Calculated properties

Calculations on Sc4Te3 [R-3m] (constrained to the Sc4Se3 lattice) with rVV10 (remark: without LO-TO splitting) yield a maximum zone-center phonon frequency (no LO-TO splitting) of 308 cm⁻¹.
With PET-OMat-S (machine-learned potential), we obtain for hexagonal-diamond germanium [P6_3/mmc] (+0.8% equibiaxial strain in (0001)) an atomic volume of 24.3 Å³/atom. Experimentally, unstrained Ge (Fd-3m) has a volume of 22.63 Å³/atom (298 K, diffraction).
With DFT (PBEsol), we obtain for Ni2AuGa [P4/mmm] (+2.4% biaxial strain in the (001) plane) an atomic volume of 13.0 Å³/atom.
Calculations on RbScGeCl6 [P312] with hybrid DFT (HSE06) yield a frequency of the lowest Γ-point optical mode (negative values denote imaginary frequencies) of 17.99 cm⁻¹.
Calculations on Ge2Si [I4_1/amd] (+2% equibiaxial strain in (110)) with DFT (r2SCAN) yield a theoretical band gap of 0.40 eV.
Calculations on Y2H2SeS3 [Pm] (-1.5% strain applied along the [010] axis) with HSE06+D3(BJ) yield an atomic volume of 20.7 Å³/atom.
With DFT (PBEsol), we obtain for BaAgAuS2 [Cmme] a compression modulus of 62 GPa.
Calculations on fluorite-type cobalt disilicide [Fm-3m] (-1% equibiaxial strain in (001)) with AM05 yield an electronic DOS in a window of about ±0.2 eV centered on the Fermi energy of 0.338 states/eV per atom, an average band velocity magnitude at EF of 7.520 10⁵ m/s, an intraband plasma frequency ωp (isotropic average) of 6.532 eV, a basal-plane Drude plasma energy ħω_p of 6.495 eV, a Drude ħω_p (c-axis component) of 6.604 eV and a mean ρ0 × λ over crystal directions of 9.149 10⁻¹⁶ Ω m². As measured, unstrained CoSi2 (Fm-3m) has a plasma energy of 5.8 eV (optical).
Calculations on TiV2Sb [Ama2] with revTPSS yield an electronic DOS in a window of about ±0.2 eV centered on the Fermi energy of 1.344 states/eV per atom.
Calculations on Al4SnSiS2 [I-4] with r2SCAN-L yield an atomic volume of 23.0 Å³/atom.
Calculations on HfCuAl2 [P4/mmm] with PET-OMat-S (machine-learned potential) (remark: without LO-TO splitting) yield a maximum zone-center phonon frequency (no LO-TO splitting) of 331 cm⁻¹.
Calculations on ordered LiI0.5Br0.5 [I-42d] with DFT (r2SCAN) yield an E_f of -1.67 eV per atom.
Calculations on HfAl2 [Cmmm] with DFT-LDA yield a theoretical band gap of 0.00 eV.
Calculations on SiGe2S6 [Fdd2] with DFT (PBEsol) yield a relative permittivity εr (electronic contribution, averaged over directions) of 4.638 and a direction-averaged n(0) of 2.154.
With DFT-LDA, we obtain for Mo2Ge3 [I4/mmm] an E_f of -0.10 eV per atom.
Calculations on Y2C3N6 [C2/m] with SevenNet-0 (machine-learned potential) yield a GH of 37.51 GPa, a Young's modulus (Voigt–Reuss–Hill average) of 100.5 GPa, a ν_VRH of 0.340, an aggregate compressional wave velocity VP of 6.713 km/s, a polycrystalline shear wave velocity of 3.304 km/s and a ΘD (elastic) of 468.7 K.
With PET-OMat-S+D3(BJ) (machine-learned potential), we obtain for MgVI4 [R-3m] (uniaxially strained by +3.6% along [11-20], zero transverse strain) a frequency of the lowest Γ-point optical mode (negative values denote imaginary frequencies) of 11.98 cm⁻¹.
Calculations on BaY [P6_3/mmc] with DFT (PBEsol) yield a phonon-limited basal-plane resistivity at 300 K of 67.03 μΩ-cm, a phonon-limited electrical resistivity ρc at 300 K of 113.7 μΩ-cm, a λ of 0.595 and an average distance an electron travels between collisions at 300 K of 2.282 nm.
Calculations on PdPtSn2S8 [P-1] with PET-OMAD-S+D3(BJ) (machine-learned potential) yield an E_f of -0.52 eV per atom.
Calculations on K2AuH5 [I4mm] with PET-OMat-S (machine-learned potential) yield an atomic volume of 17.9 Å³/atom.
Calculations on TaW5 [Cmmm] with DFT (PBEsol) yield a ΘD (elastic) of 359.3 K.
With PBEsol0, we obtain for RbSrCaO6I [R3] (under 5 GPa pressure) an atomic volume of 14.7 Å³/atom.
With mTASK, we obtain for BaCaOS [P6_3mc] (remark: doubtful) a mh* (harmonic average over directions) of 4.283 m0.
With PBEsol+SOC, we obtain for WFeCoSi [F-43m] an electronic DOS in a window of about ±0.2 eV centered on the Fermi energy of 0.974 states/eV per atom, a highest spin moment of any atom of 1.237 Bohr magnetons and a largest single-atom μ_orb (magnitude) of 0.063 Bohr magnetons.